PET-OMAD-S (machine-learned potential) gives Pt (Fm-3m) a volume of 15.0 Å³/atom. Experiment gives it a volume of 15.09 Å³/atom (diffraction). r2SCAN+D4 predicts that CuPS$_{3}$ (P4$_{2}$/mnm) (under uniaxial strain of +2.4% in the [001] direction) has a volume of 20.4 Å³/atom. r²SCAN gives RbNaTiO$_{3}$ (Cmcm) a volume of 14.9 Å³/atom. GFN1-xTB (tight binding) predicts that In$_{5}$P$_{3}$As$_{2}$ (Imm2) has a volume of 27.1 Å³/atom. SevenNet-l3i5 (machine-learned potential) predicts that Cu$_{2}$PS$_{4}$ (I$\bar{4}$2m) has a volume of 19.7 Å³/atom. HISS gives Ge$_{3}$C (R$\bar{3}$m) (+0.8% isotropic strain within the (0001) plane) a volume of 17.0 Å³/atom. BEEF-vdW gives LiH (R3m) (-1.5% isotropic strain within the (0001) plane) a volume of 7.9 Å³/atom. Experiment gives unstrained LiH (Fm-3m) a volume of 8.45 Å³/atom (diffraction). LDA gives KPtO$_{6}$I (P312) (-0.75% isotropic strain within the (11$\bar{2}$0) plane) a volume of 14.9 Å³/atom. rVV10 predicts that HfSnS3Se (Cm) (remark: doubtful: it relaxed to a cell whose proportions differ from the given one's by over 8%) has a volume of 24.1 Å³/atom. PET-MAD-S 1.6 (machine-learned potential) gives LaInAl3 (I4mm) a volume of 22.3 Å³/atom. GGA-PBEsol gives Cs2TlCl3 (Immm) a volume of 37.6 Å³/atom. HISS gives FeGa (Pm-3m) (remark: doubtful: the run may have ended in a false, metastable or unconverged electronic or spin state) a volume of 14.2 Å³/atom. As measured, FeGa (R-3m) has a volume of 13.33 Å³/atom (diffraction). LDA gives Ba$_{5}$SSe$_{4}$ (Immm) (under uniaxial strain of +0.8% in the [010] direction) a volume of 33.6 Å³/atom. vdW-DF3-opt2 predicts that VRu$_{2}$Zn (P4/mmm) has a volume of 13.3 Å³/atom. r²SCAN gives Mg3Sc4Ta (P4/mmm) a volume of 22.6 Å³/atom. r2SCAN+SOC gives Hg$_{3}$ZnSTe$_{3}$ (Amm2) a volume of 30.9 Å³/atom. rVV10 predicts that ScInSb$_{2}$S$_{6}$ (R3m) has a volume of 23.8 Å³/atom. OFR2 gives Ru2PdPtO8 (Immm) a volume of 10.6 Å³/atom. GGA-PBEsol gives ScAgSn$_{2}$ (P4/mmm) a volume of 20.9 Å³/atom. r2SCAN+rVV10 gives GeSc2Te4 (R3m) a volume of 29.6 Å³/atom. PET-MAD-S 1.6 (machine-learned potential) gives BaSrSbCl (R3m) a volume of 37.8 Å³/atom. BLYP gives NiAgIn$_{4}$ (P4/mmm) (3 GPa) a volume of 23.5 Å³/atom. HISS gives CuHg$_{2}$ScTe$_{4}$ (Cm) a volume of 32.6 Å³/atom. r²SCAN predicts that YOs (P6$_{3}$/mmc) has a volume of 23.5 Å³/atom.